cesium palladium oxide (Cs$_3$Pd$_2$O$_4$) (space group Cmcm, No. 63) by r2SCAN+rVV10 => formation energy per atom -1.18 eV/atom
BYNO (space group Fm$\bar{3}$m, No. 225) by r2SCANh => theoretical minimum direct band gap 4.38 eV, mass per unit volume 6.10 g/cc, decomposition energy ΔE$_d$ (compound minus competing phases) -69 meV/atom; vs lab value: band gap = 3.8 eV (powder, diffuse reflectance), density = 6.11 g/cm³
cadmium selenite (space group P2$_1$/c, No. 14) by G₀W₀@r2SCAN => lowest direct r2SCAN+G0W0 bandgap 6.01 eV, lowest direct bandgap relative to the fundamental bandgap (one-shot GW from r2SCAN) 0.00 eV
cadmium manganese telluride (Cd$_2$Mn$_3$Te$_5$) (space group R3m, No. 160) by r2SCAN+rVV10 => average volume per atom 25.7 Å3/atom
cesium titanium sulfide (Cs$_2$TiS$_3$) (space group Cmcm, No. 63) by r2SCAN+rVV10 => mass per unit volume 3.05 g/cc, decomposition energy ΔE$_d$ (compound minus competing phases) 95 meV/atom, atomization energy per atom 4.18 eV/atom
rubidium lutetium gold oxide (RbLu$_2$AuO$_4$) (space group P$\bar{3}$m1, No. 164) by HSE06 => average volume per atom 16.1 Å3/atom
Sc-Ru-Rh compound Sc$_9$Ru$_4$Rh$_3$ (space group Pm$\bar{3}$m, No. 221) by r²SCAN => magnetization M 0.00 Bohr magnetons per atom
K2SrTa2O7 (space group I4/mmm) by r2SCAN+rVV10 => mass per unit volume 6.23 g/cc, decomposition energy ΔE$_d$ (compound minus competing phases) -43 meV/atom, atomization energy per atom 6.42 eV/atom
lithium molybdenum selenide (space group P6$_3$/m, No. 176) by r²SCAN => mass per unit volume 5.65 g/cc, atomization energy per atom 4.42 eV/atom
half-Heusler SnPtTi, start: HSE06 by G₀W₀@HSE06 => minimum direct energy gap E$_g$ from HSE06-based G₀W₀ 1.84 eV, smallest vertical gap relative to the band gap E$_g$, both from HSE06-based G₀W₀ 0.68 eV
Cs2ZrTe2S (space group Cmcm) by PBE => theoretical band gap 1.01 eV
sodium iridium telluride (NaIrTe$_2$) (space group R$\bar{3}$m, No. 166) by r²SCAN => average volume per atom 25.5 Å3/atom
infinite-layer CuSrO$_2$ (space group P4/mmm, No. 123) by HSE06+D3 => magnetization M 0.00 Bohr magnetons per atom
rutile niobium dioxide, compare: structure by PBEsol => V$_{PBEsol}$ 11.65 Å3/atom, PBEsol formation enthalpy ΔH$_f$ at 0 K -2.589 eV/atom; vs lab value: formation enthalpy = -797 kJ/mol (rutile type); NbO2 (I41/a): volume = 11.69 Å³/atom (diffraction)
Ti5CrSb2 (space group P-4m2) by r²SCAN => max. atomic moment 2.94 μB, magnetization 0.00 T, magnitude of the spin polarisation of the Fermi-level density of states 0.0 %, ferromagnetic stabilization energy relative to the lowest competing magnetic order -64 meV per magnetic atom
Zr$_8$Mo$_4$O$_{49}$P$_8$ (space group P1, No. 1) by HSE06 => average volume per atom 16.4 Å3/atom